Simulation summary

* orthorhombic barium yttrium copper selenide BaYCuSe3 in Cmcm, -1% biaxial strain in the (001) plane: HSE theoretical direct band gap 2.092 eV
* rhombohedral Ga2Tl2Se3Te in R3m: r2SCAN+D3(BJ)-ATM theoretical direct band gap 0.325 eV
* trigonal rubidium cadmium indium chloride RbCdInCl6 in P312: GGA-PBEsol theoretical direct band gap 3.598 eV
* tetragonal GeO2 in I4_1/amd: HSE theoretical direct band gap 5.157 eV [lab value: GeO2 (rutile, P42/mnm): band gap = 4.6 eV (single crystal, spectroscopic ellipsometry)]